With r2SCAN+D3(BJ), we obtain for a (001) film of MgAg2 (about 10 Å thick ({0001} on the underlying hexagonal axes)) a WF of 4.18 eV.
With PBE, we obtain for a thin film exposing the (111) face of CoSi₂ (thickness ≈ 12 Å, Cu substituted for the outermost Si) a WF of 4.58 eV.
Calculations on the (10-10) surface plane of nickeline (NiAs) (thickness t = 12.5 Å) with r2SCAN yield a WF of 5.04 eV.
With r2SCAN+SOC, we obtain for a Nb₂CSb MAX phase(11-20) slab in P6₃/mmc (thickness t = 5.0 Å) a WF of 4.07 eV.
Calculations on a δ′-NbN(11-20) slab (thickness t = 8.9 Å) with PBE yield a WF of 3.57 eV. In the lab, NbN (phase not stated) shows a work function of 3.92 eV.
With LDA, we obtain for a TaW₃Si₈(010) slab in Cmmm (thickness t = 7.9 Å) a WF of 4.51 eV.
Calculations on a sheet of TaW2S6 with r2SCAN yield a WF of 5.96 eV.
Calculations on a LiAg₂Cd(110) slab in P4/mmm (thickness t = 4.5 Å) with PBE+D3(BJ) yield a WF of 3.50 eV.
With LDA, we obtain for a sheet of ZrSnSe4 in P2/m (1 layer) a WF of 6.14 eV.
Calculations on the (001) surface of TaAsP in P2/m (4.0 Å film) with PBE yield a WF of 4.25 eV.
Calculations on a NiSb₂(010) slab in Pnnm (thickness t = 15.7 Å) with PBEsol yield a WF of 4.51 eV.
With PBE, we obtain for a 2D sheet of NbSTe in R3m (2 ML) (remark: doubtful) a WF of 4.99 eV.
With LDA, we obtain for a 2D sheet of 1T-VS₂ in P-3m1 (number of layers: 1) a WF of 5.68 eV.
Calculations on a ZrP₂(010) slab in Pnma (thickness t = 7.0 Å) with revPBE (remark: doubtful) yield a WF of 4.31 eV.
Calculations on a bcc Mo(110) slab (thickness t = 11.2 Å) with PW91 yield a WF of 4.53 eV. When it is measured, the work function is 4.95 eV ((110) face).
With r2SCAN+rVV10, we obtain for a 2D sheet of WTe₂ a WF of 4.53 eV.
With PBE, we obtain for a ZrTiGe₂(11-20) slab in R-3m (thickness t = 7.6 Å) a WF of 4.34 eV.
With r2SCAN, we obtain for the (100) surface of FeB-type TiSi in Pnma (13.1 Å film) a WF of 2.88 eV.
With PBEsol, we obtain for a thin film exposing the (100) face of Al₂Cu (approximately 9 Å thick) a WF of 4.13 eV.
With PBE, we obtain for the (001) surface of TiSi2O6 in C2/c (10.1 Å film) a WF of 6.93 eV.
Calculations on the (100) surface of TiTa2Nb2N5 in C2/m (3.5 Å film) with PBEsol yield a WF of 3.48 eV.
With PBEsol, we obtain for a WMo(010) slab in Cmmm (thickness t = 6.7 Å) a WF of 4.60 eV.
Calculations on a 2D sheet of VMoO₅ in P4/n (number of layers: 1) with vdW-DF-cx yield a WF of 5.43 eV.
With PBEsol, we obtain for the (11-20) surface of Na2MnN2 in P-3m1 (4.5 Å film) a WF of 2.06 eV.
With r2SCAN, we obtain for a Cd₃ZnO₄(010) slab in C2/m (thickness t = 8.2 Å) a WF of 4.94 eV.
Calculations on the (11-20) surface of ZrMoN2 in P-6m2 (7.5 Å film) with PBE yield a WF of 3.70 eV.
With PBEsol, we obtain for an In₃TeSeS(11-20) slab in P3m1 (thickness t = 8.3 Å) a WF of 4.33 eV.
Calculations on the (001) surface of β-SbO2 in C2/c (3.9 Å film) with revPBE yield a WF of 5.71 eV.
With r2SCAN, we obtain for the (10-11) surface of 3R-CaSi2 in R-3m (9.7 Å film) a WF of 4.01 eV.
With PBE, we obtain for a PbGe(110) slab in F-43m (thickness t = 11.4 Å) a WF of 4.28 eV.
With PBE, we obtain for a 2D sheet of InSbTe₃ (remark: doubtful) a WF of 4.92 eV.
Calculations on a TaGe₂(001) slab in Fddd (thickness t = 11.1 Å) with PBE yield a WF of 4.30 eV.